Simulation summary

## CaPdBN (P4/nmm), +3% biaxial strain in the (110) plane
rMS-RPBEl results
cell volume per atom: 14.4 A^3/atom

## MnC18N5H16O4 (P-1), +4.5% uniaxial strain along [001], other dimensions held
r2SCAN+rVV10 results
maximum site-projected spin moment: 3.352 Bohr magnetons

## Lu2Br5 (P21/m), +3% uniaxial strain along [010]
HSE06+D3(BJ) results
calculated electronic band gap: 0.00 eV

## Pb2CdSn3S6 (C2/m)
PET-OMAD-S (machine-learned potential) results
remark: without LO-TO splitting
maximum zone-center phonon frequency (no LO-TO splitting): 239 cm-1

## ordered Mg2Sn0.5Si0.5O4 (P3m1)
BLYP+D3 results
cell volume per atom: 11.7 A^3/atom

## Na2AlGaSSe3 (P1)
MACE-MPA-0 (machine-learned potential) results
wavenumber of the lowest-lying optical phonon at the Brillouin zone centre (negative if imaginary): 62.75 cm-1

## YCuO3 (Pm-3m)
SevenNet-0 (machine-learned potential) results
bulk modulus K: 188 GPa

## Pd3TaTeSe7 (Pm)
r2SCAN+D3(BJ) results
electronic DOS in a window of about ±0.4 eV centered on the Fermi energy: 0.371 states/eV per atom

## PdAuSi4 (P4/mmm)
PET-OMat-S (machine-learned potential) results
remark: doubtful: the cell is unstable against strain in DFT
VRH shear modulus G: 9.15 GPa
polycrystalline Young's modulus (Hill): 26.81 GPa
single-crystal elastic constant C11: 145.8 GPa
single-crystal elastic constant C12: 111.3 GPa
single-crystal elastic constant C13: 116.4 GPa
single-crystal elastic constant C33: 141.4 GPa

## K2GeBr6 (I4/m)
r2SCAN results
conduction-band effective mass: 0.49 m0

## Ni3Cu3Ga2 (Pmmm)
SOGGA11 results
cell volume per atom: 12.8 A^3/atom

## SrHOI (C2/m)
r2SCAN results
cell volume per atom: 24.0 A^3/atom

## Cu3Au-type Mn3Ge
r2SCAN+SOC results
electronic DOS in a window of about ±0.2 eV centered on the Fermi energy: 0.613 states/eV per atom
maximum site-projected spin moment: 3.190 Bohr magnetons
maximum on-site orbital magnetic moment (absolute value): 0.003 Bohr magnetons
measured: ordered moment 0.87 μB (powder, for Mn, saturation magnetisation per Mn)

## SiI3F (Pnma), at 4.5 GPa
rVV10 results
remark: doubtful
reciprocal of the direction-averaged inverse hole effective mass: 0.719 m0

## C4H3Cl2NS (P21/c), at 1.5 GPa
LDA results
cell volume per atom: 12.0 A^3/atom
measured: C4H3Cl2NS (P21/c) at ambient pressure: volume 15.05 Å³/atom (293 K, diffraction)

## FePSe4 (C2/m)
rev-vdW-DF2 results
ΔE_f: -0.19 eV per atom

## ordered AgCd0.5Zn1.5GaS4 (P1), at 8 GPa
revPBE0 results
calculated minimum direct band gap: 3.797 eV

## B5N2P2Sb (R3m)
PBEsol results
ΔE_f: 0.11 eV per atom

## Ba2ScAgO4 (P4/mmm)
HSE06 results
length of lattice vector a: 4.122 Å
unit-cell edge length c: 8.433 Å
density ρ: 5.695 g/cm^3
mean nearest-neighbour (NN) spacing: 2.220 Å

## Li2GeSe3 (Cc)
PET-OMAD-S (machine-learned potential) results
wavenumber of the lowest-lying optical phonon at the Brillouin zone centre (negative if imaginary): 41.12 cm-1

## Pt2B (Pnnm), at 4 GPa
optPBE-vdW results
electronic DOS in a window of about ±0.2 eV centered on the Fermi energy: 0.242 states/eV per atom

## HfRh4In2Si (P4/mmm), +2% biaxial strain in the (001) plane
HSEsol results
calculated electronic band gap: 0.00 eV

## double perovskite Sr2AlNbO6
PBEsol results
remark: doubtful
reciprocal of the direction-averaged inverse hole effective mass: 1.133 m0

## C4H6O2 (P21/c), at 6 GPa
r2SCAN+D3(BJ) results
cell volume per atom: 6.7 A^3/atom
measured: C4H6O2 (P21/c) at ambient pressure: volume 8.96 Å³/atom (180 K, diffraction)

## Cs2RbLaF6 (Fm-3m)
r2SCAN results
remark: doubtful
reciprocal of the direction-averaged inverse hole effective mass: 1.853 m0

## ordered ZnS0.5Se0.25Te0.25 (Pm), -2.4% biaxial strain in the (001) plane, other dimensions held
PBEsol results
conduction-band effective mass: 0.16 m0

## C22H12Se4 (P-1), on the lattice of C22H12S4
HSE06+D3(BJ) results
conduction-band effective mass: 1.68 m0

## 1T-PdSe2 (P-3m1), +1% uniaxial strain along [1-100]
PET-OMat-S (machine-learned potential) results
cell volume per atom: 20.8 A^3/atom
measured: unstrained PdSe2 (Pbca): volume 21.20 Å³/atom (diffraction)

## alpha-NbPd3, +2.4% biaxial strain in the (001) plane
r2SCAN results
R(589 nm): 54.51 %
n at 589 nm: 4.924
extinction coefficient at 589 nm: 2.865
n at 193 nm: 0.921
extinction coefficient at 193 nm: 2.231

## ordered Sn0.8Ge0.2S0.8Se1.2 (P3m1)
r2SCAN+D3(BJ) results
ΔE_f: -0.41 eV per atom

## ScHf2In3 (Cmmm)
PBEsol results
electronic DOS in a window of about ±0.2 eV centered on the Fermi energy: 0.761 states/eV per atom

## Pd4Ag3Sn2 (C2/m)
HISS results
calculated electronic band gap: 0.00 eV